First-principles data

PET-OMat-S+D3(BJ) (machine-learned potential) gives Al₃Ga₅Te₂Se₃S₃ (P3m1, #156) an energy of formation of -0.56 eV per atom.
As measured, bulk Cs2SnCl6 (Fm-3m) has an optical gap of 4.89 eV (powder, diffuse reflectance). DFT-LDA predicts that Cs₂SnCl₆(111) (Fm3̄m, #225) (5.8 Å film) has a computed smallest direct gap of 2.817 eV.
GFN1-xTB (tight binding) gives Al₄PAs₂Sb (P4̄2m, #111) a shear modulus (Hill average) of 25.37 GPa, a Young's modulus (Hill average) of 67.92 GPa, an elastic constant C11 of 93.37 GPa, an elastic constant C12 of 57.58 GPa, an elastic constant C13 of 58.67 GPa and an elastic constant C33 of 95.40 GPa.
PET-OMat-S (machine-learned potential) gives NbW₂CrP₂ (P4mm, #99) a volume of 14.5 Å³ per atom.
In experiments on CdIn2S4 (Fd-3m), the electron mass is 0.18 m_e. GGA-PBEsol predicts that CdIn₂S₄ (I4̄, #82) has a mean electron mass of 0.18 electron masses.
PBE+D3(BJ) predicts that In₄Al₃GaS₄Se₄ (Pm, #6) has a computed band gap of 1.07 eV.
GGA-PBE gives CoCu₂ (I4/mmm, #139) a volume of 11.6 Å³ per atom.
GGA-PBE gives CsRbAgInCl₆ (F4̄3m, #216) (remark: doubtful) a hole mass (harmonic mean over directions) of 0.692 m_e.
GGA-PBE predicts that V₂CN (P4/mmm, #123) has a lattice constant a of 2.922 Å and a lattice constant c of 4.148 Å.
GGA-PBEsol gives a 2D sheet of TiSSe (P6₃mc, #186) (2 layers) (remark: doubtful) an ionization potential of 6.03 eV.
GGA-PBE gives Ba2TiNbO6 (P4/mmm) a lattice constant a of 4.086 Å and a lattice constant c of 8.162 Å.
MACE-MPA-0 (machine-learned potential) predicts that the neutral v_As defect in CuAu-ordered In₀.₅Al₀.₅As (P4̄m2, #115) (32-atom cell, from the pure elements) has a defect formation energy of 2.47 eV.
PBE+D3(BJ) predicts that ordered WS₀.₅Se₁.₅ (P2/m, #10) has a volume of 19.3 Å³ per atom.
HSE06@PBE gives the (11-20) surface of CdZnS2 (P3m1) (7.9 Å film) an ionization potential of 6.86 eV.
rev-vdW-DF2 predicts that a neutral Mo vacancy in TaMoSe4 (P-6m2) (24-atom cell, from the pure elements) has a defect formation energy of 5.05 eV.
SevenNet-l3i5 (machine-learned potential) predicts that ZrSiN₂F₂ (Fdd2, #43) has an energy of formation of -1.95 eV per atom.
HSE06@PBE gives SrCaOsH₆(110) (F4̄3m, #216) (10.4 Å film) an electron affinity of 1.70 eV.
MACE-MPA-0 (machine-learned potential) gives the Li_Pt defect (next to 5 Al, 3 Cu and 3 Pt) in Pt₂CuAl₂ (P3m1, #156) (1 in 12) a substitution energy of 1.12 eV.
GGA-PBEsol gives LaB3C3 (R3m) a density of states within about 0.4 eV of the Fermi level of 0.202 states/eV per atom.
GGA-PBEsol predicts that ordered Ga₀.₆Al₀.₄P(112̄0) (R3m, #160) (3.9 Å film) (remark: doubtful: it includes the strain energy of another functional's geometry) has a surface energy of 0.73 J/m².
r²SCAN predicts that a neutral Pb vacancy in PbCdTe2 (R-3m) (28-atom cell, from the pure elements) (remark: doubtful: it includes the strain energy of another functional's geometry) has a defect formation energy of 1.53 eV.
PET-OMat-S (machine-learned potential) gives NiAg (P4/mmm, #123) a volume of 14.1 Å³ per atom.
HSE03 predicts that monoclinic InNbO₄(001) (5.1 Å film) has an electron affinity of 3.96 eV.
GGA-PBEsol gives the neutral Hfᵢ defect in FeB-type HfSi (Pnma, #62) (32-atom cell, Hf-rich) a defect formation energy of 6.86 eV.
r2SCAN+D3(BJ)-ATM gives the Ge_P defect in SrCuP (P6₃/mmc, #194) (1 in 8) a density of states within about 0.4 eV of the Fermi level of 0.136 states/eV per atom.
GGA-PBEsol predicts that the Mg_Al defect in ordered Ga₀.₇₅Al₀.₂₅N (P3m1, #156) (1 in 4) has a lattice constant a of 3.180 Å, a lattice constant c of 10.32 Å, a mean distance from the doped site to its 4 nearest neighbours of 2.035 Å and a change in volume per atom of 1.302 %.
GGA-PBEsol gives ordered Sn₀.₅Ge₀.₅ (R3̄m, #166) a density of states within about 0.4 eV of the Fermi level of 0.076 states/eV per atom.
DFT-LDA predicts that the W_Nb defect (3-fold site) in Nb₃C₂I (P3̄m1, #164) (8.33% W) has a density of states within about 0.4 eV of the Fermi level of 0.503 states/eV per atom.
r²SCAN gives SnSi₂Ge₃(112̄0) (P3m1, #156) (4.0 Å film, hydrogen-capped) a surface energy relative to the bulk and H2 molecules of 0.219 J/m².
rSCAN predicts that the C_N defect (site 2 of 6) in YScInN₃ (Cm, #8) (1 in 12) has a net spin moment of the cell of 1 μB and a largest spin moment on one atom of 0.267 μB.
GGA-PBE predicts that vacancy-ordered double perovskite Rb₂SnBr₆(111) (Fm3̄m, #225) (6.4 Å film) has an ionization potential of 6.43 eV.
PBE+D3 predicts that Cu₂SnS₃(010) (Cc, #9) (17.2 Å film) has an electron affinity of 4.84 eV.